Computed values

Formula & Space group & System & measured & Method & Result \\
\hline
orthorhombic Ca$_{7}$N$_{6}$Sn & Ibam, orthorhombic & - & - & DFT (r2SCAN) & theoretical density 3.40 g/cm3; formation energy with respect to competing phases 32 meV per atom; energy of cohesion 4.21 eV per atom \\
Ca5Sb3 & P63/mcm & - & volume = 31.02 Å³/atom (diffraction) & r²SCAN+rVV10 & atomic volume 30.5 Å³ per atom \\
Fe3Ni4Ga & I4/mmm & - & - & DFT (r2SCAN) & E$_{form}$ -0.16 eV per atom \\
CaPd4Sn2 & P42/mnm & (211) surface & - & DFT (r2SCAN) & work function 4.15 eV \\
triclinic As$_{3}$SbSe$_{6}$ & P$\bar{1}$, triclinic & - & - & r²SCAN+rVV10 & E$_{form}$ -0.16 eV per atom \\
rhombohedral BrTb & R$\bar{3}$m, rhombohedral & - & - & r²SCAN+rVV10 & theoretical density 6.56 g/cm3; formation energy with respect to competing phases 13 meV per atom \\
monoclinic Ba$_{15}$F$_{24}$O$_{4}$Zn & Cm, monoclinic & - & - & DFT (r2SCAN) & theoretical density 4.75 g/cm3; formation energy with respect to competing phases 97 meV per atom; energy of cohesion 5.25 eV per atom \\
tetragonal CuInTe$_{2}$ & I$\bar{4}$2d, tetragonal & - & volume = 29.33 Å³/atom (diffraction) & r²SCAN+rVV10 & atomic volume 29.8 Å³ per atom \\